First-principles data

Calculations on BAsO3Se (space group R3) with r²SCAN+rVV10 yield a volume per atom of 17.8 Å³/atom.
With r2SCAN meta-GGA, we obtain for TcAu2Tl5 (space group C2/m) an enthalpy of formation of 0.02 eV/atom.
Calculations on the (110) surface of Fe3RhAl4 (space group P4/mmm) with r2SCAN meta-GGA yield a work function of 4.67 eV.
Calculations on BiZr2O2 (space group I4/mmm) with r2SCAN meta-GGA yield a volume per atom of 16.3 Å³/atom.
With r2SCAN meta-GGA, we obtain for YNiRuIrPdZn (space group Cm) an enthalpy of formation of -0.47 eV/atom.
With r²SCAN+rVV10, we obtain for Ti2Au5As2 (space group P-1) a volume per atom of 17.5 Å³/atom.
With r2SCAN meta-GGA, we obtain for K3BaCl5 (space group Pmm2) a calculated energy band gap of 4.35 eV.
Calculations on Ga2Ge7 (space group Pmma) with DFT (PBEsol) yield an enthalpy of formation of 0.02 eV/atom.
With r2SCAN meta-GGA, we obtain for CaAs2P (space group P-1) a calculated energy band gap of 0.00 eV.
Calculations on YScZrO5 (space group P-1) with r2SCAN meta-GGA yield a magnetization M of 0.00 μB/atom.
With PBEsol+DMFT at 600 K with a fixed double counting, we obtain for Ni2Pd3B (space group P4332) (double counting: fixed, bands: pbesol, kelvin: 600) a magnetic-ion PDOS normalized to the total DOS at the poorer DMFT gap edge (0 when the gap is absent or determined by a wide band) of 0.00 %.
With r2SCAN meta-GGA, we obtain for In (space group R-3m) (no spin) a volume per atom of 26.6 Å³/atom. Measurements on In (I4/mmm) find a volume of 26.02 Å³/atom (diffraction).